DFT results

DD-r2SCANH gives CsMnBiCl6 (P312) a calculated maximum gap around the Fermi energy of 6.395 eV, a calculated gap between the highest occupied and lowest unoccupied levels of 6.395 eV and a maximum local spin moment of 4.674 Bohr magnetons.
HSE06 predicts that monoclinic Ag1 C1 N1 O1 (P21/m, #11) has a calculated maximum gap around the Fermi energy of 4.473 eV and a calculated gap between the highest occupied and lowest unoccupied levels of 4.473 eV.
HSE06 gives a C-on-N substitution (next to 2 Ga, 3 Sc and 1 Y) in monoclinic Ga1 N6 Sc2 Y3 (Cm, #8) (1/18 substitution) a calculated maximum gap around the Fermi energy of 1.364 eV and a calculated gap between the highest occupied and lowest unoccupied levels of 0.000 eV.
DSH predicts that a vanadium-on-Nb substitution in foordite SnNb2O6 (1/8 substitution) has a calculated maximum gap around the Fermi energy of 2.525 eV and a calculated gap between the highest occupied and lowest unoccupied levels of 2.525 eV. Experiment gives undoped SnNb2O6 (C2/c) a band gap of 2.3 eV.
HSE06 predicts that an In-on-Si substitution (site 5 of 7) in 21R-SiC (with 3.57% indium) has a calculated maximum gap around the Fermi energy of 2.023 eV and a calculated gap between the highest occupied and lowest unoccupied levels of 0.000 eV. Experimentally, undoped SiC (21R, R3m) has a band gap of 2.86 eV (4.2 K, indirect, exciton gap (exciton binding energy not added)).
DD-PBE0 predicts that neutral Hf on the Ti site (site 2 of 2) in monoclinic Ge1 Hf1 O8 Ti2 (Pm, #6) (24 atoms/cell) has a calculated maximum gap around the Fermi energy of 5.902 eV and a calculated gap between the highest occupied and lowest unoccupied levels of 5.902 eV.
HSE06 gives monoclinic Al6 As1 N1 Sb4 (C2, #5) a calculated maximum gap around the Fermi energy of 0.347 eV and a calculated gap between the highest occupied and lowest unoccupied levels of 0.347 eV.
evGW0@r2SCAN predicts that trigonal Ga3 In3 Se5 Te1 (P3m1, #156) has a calculated maximum gap around the Fermi energy of 1.405 eV and a calculated gap between the highest occupied and lowest unoccupied levels of 1.405 eV.
DD-r2SCANH gives C substituting for N (site 3 of 7) in ScGa3Al3N7 (Cm) (1 in 21) (remark: doubtful) a calculated maximum gap around the Fermi energy of 2.260 eV.
HSE06 predicts that La2OSe2 (Ibam) has a calculated maximum gap around the Fermi energy of 1.444 eV and a calculated gap between the highest occupied and lowest unoccupied levels of 1.444 eV.
vdW-DF3-opt1 gives a Cs-on-K substitution in monoclinic Au1 K1 S3 (C2/c, #15) (1/6 substitution) a calculated maximum gap around the Fermi energy of 1.737 eV and a calculated gap between the highest occupied and lowest unoccupied levels of 1.737 eV.
DD-PBE0 gives α-PbO2-type SnO2 (Pbcn, #60) a calculated maximum gap around the Fermi energy of 3.736 eV and a calculated gap between the highest occupied and lowest unoccupied levels of 3.736 eV. In experiments on SnO2 (Pbcn), the band gap is 3.74 eV (film, optical transmission).
ωB97X gives the neutral H interstitial in trigonal Ba1 Mn1 O6 Pt1 (P312, #149) (27 atoms/cell) (remark: doubtful) a calculated maximum gap around the Fermi energy of 5.684 eV.
DD-RSH-CAM gives a neutral Ba self-interstitial in trigonal Ba3 O9 Pb1 Ti2 (P-3m1, #164) (30 atoms/cell) a calculated maximum gap around the Fermi energy of 3.521 eV and a calculated gap between the highest occupied and lowest unoccupied levels of 3.521 eV.
LDA predicts that Ge substituting for Pb in alpha-PbO (P4/nmm) (1 in 16) has a calculated maximum gap around the Fermi energy of 0.917 eV and a calculated gap between the highest occupied and lowest unoccupied levels of 0.917 eV. Experiment gives undoped PbO (tetragonal alpha-PbO, P4/nmm) a band gap of 1.9 eV (optical measurement).
DD-RSH-CAM predicts that orthorhombic Ga1 O4 Ta1 (Pnc2, #30) has a calculated maximum gap around the Fermi energy of 6.370 eV and a calculated gap between the highest occupied and lowest unoccupied levels of 6.370 eV. Measurements on Ga1 O4 Ta1 (P2/c) find a band gap of 4.61 eV (powder, diffuse reflectance).